DFT results

Measurements on WSe2 (P63/mmc) find a smallest direct gap of 1.71 eV (2H, 77 K, A exciton transition energy, exciton binding not added). Calculations on 2H-WSe2 with evGW@r2SCAN yield a calculated direct gap E_g,dir of 2.092 eV.
With evGW0@r2SCAN, we obtain for Ba2SrPbSe4 (space group P2/m, no. 10) (biaxial ε_∥ = +2.25%, (001) plane) a calculated direct gap E_g,dir of 3.170 eV.
With M08-HX, we obtain for MgCd2O3 (space group P-3m1, no. 164) ((0001) plane strained biaxially by +1.5%, remaining dimensions unchanged) a calculated direct gap E_g,dir of 5.213 eV.
With hybrid DFT (HSE06), we obtain for Mg3Zn2Se2Te3 (space group R3m, no. 160) (biaxial ε_∥ = +1%, (10-10) plane) a calculated direct gap E_g,dir of 1.792 eV.
Calculations on monoclinic NO2 (space group P2_1/c, no. 14) (P = 6 GPa) with optB88-vdW yield a calculated direct gap E_g,dir of 2.423 eV.
With DD-PBE0, we obtain for FrRb2TaO4 (space group I-42m, no. 121) (biaxial ε_∥ = +1%, (001) plane) a calculated direct gap E_g,dir of 6.580 eV.
With DD-PBE0, we obtain for Mg2HfO4 (space group Fd-3m, no. 227) a calculated direct gap E_g,dir of 7.320 eV.
In experiments on GaN (zinc blende, F-43m) at ambient pressure, the band gap is 3.28 eV (direct). With hybrid DFT (HSE06), we obtain for cubic GaN (P = 12 GPa) a calculated direct gap E_g,dir of 3.407 eV.
Calculations on MgIn2S4 (space group I-42m) (on the lattice of MgIn2Se4) with DSH yield a calculated direct gap E_g,dir of 3.245 eV.
Calculations on Cs2CoS2F (space group P-3m1) with DFT (LDA) yield a calculated direct gap E_g,dir of 0.928 eV.
With hybrid DFT (HSE06), we obtain for MgHg4Se5 (space group I-4, no. 82) a calculated direct gap E_g,dir of 0.553 eV and a harmonic average of the effective mass of holes over crystal directions of 0.137 m_e.
With r2SCAN+SOC, we obtain for K2BeGeCl6 (space group R3) a calculated direct gap E_g,dir of 4.693 eV.
Experimentally, SnI2 (layered 2H-PbI2 type (1T) monolayer, P-3m1) has a band gap of 2.94 eV (monolayer, film, scanning tunnelling spectroscopy). With evGW0@r2SCAN, we obtain for SnI2 (space group R-3m, no. 166) (at the lattice parameters of PbI2) a calculated direct gap E_g,dir of 2.851 eV.
Calculations on KAg2PTe4 (space group I-42m, no. 121) with hybrid DFT (HSE06) yield a calculated direct gap E_g,dir of 0.936 eV and a harmonic average of the effective mass of holes over crystal directions of 0.525 m_e.
Calculations on Ca2OPo (space group P4/nmm) with hybrid DFT (HSE06) yield a calculated direct gap E_g,dir of 2.577 eV, an isotropic shear modulus μ (Hill approximation) of 23.75 GPa, a Young's modulus (Voigt–Reuss–Hill average) of 61.73 GPa, an elastic tensor component C11 of 85.72 GPa, an elastic tensor component C12 of 71.22 GPa and an elastic tensor component C13 of 17.68 GPa.
Measurements on BN (hexagonal (layered), P63/mmc) find a smallest direct gap of 6.42 eV (film, 300 K, photocurrent excitation spectroscopy). With HSE12s, we obtain for h-BN (space group P6_3/mmc, no. 194) a calculated direct gap E_g,dir of 6.179 eV.
With r2SCAN0, we obtain for Ag3NbSeTe3 (space group R3m, no. 160) a calculated direct gap E_g,dir of 1.478 eV.
With hybrid DFT (HSE06), we obtain for Ge5Si7 (space group P3m1, no. 156) (at the lattice parameters of Sn5Si7) a calculated direct gap E_g,dir of 0.391 eV.
Measurements on Al0.5In0.5P (alloy, F-43m) find a smallest direct gap of 2.61 eV (film, 6e+17 carriers per cm³, p-type cladding layer in laser structure, photoreflectance). With DFT (PBEsol), we obtain for InAlP2 (space group P3m1, no. 156) (biaxial ε_∥ = +1.5%, (0001) plane) a calculated direct gap E_g,dir of 1.437 eV.
With r2SCAN0, we obtain for InGaPSb (space group P222_1, no. 17) a calculated direct gap E_g,dir of 1.158 eV.
With B3LYP, we obtain for KNaMg2Ge4O10F2 (space group C2/m, no. 12) (at the lattice parameters of KNaMg2Si4O10F2) a calculated direct gap E_g,dir of 5.813 eV.
Calculations on Mg7S5SeTe (space group R3m, no. 160) with DFT (r2SCAN) yield a calculated direct gap E_g,dir of 1.633 eV.
Calculations on Ba3PtO4 (space group I4/mmm) (+1% biaxial strain in the (001) plane) with r2SCAN+SOC yield a calculated direct gap E_g,dir of 2.036 eV.
Calculations on HfTi2GeO8 (space group Cmmm, no. 65) (at the lattice parameters of HfSn2GeO8) with DFT (r2SCAN) yield a calculated direct gap E_g,dir of 2.057 eV.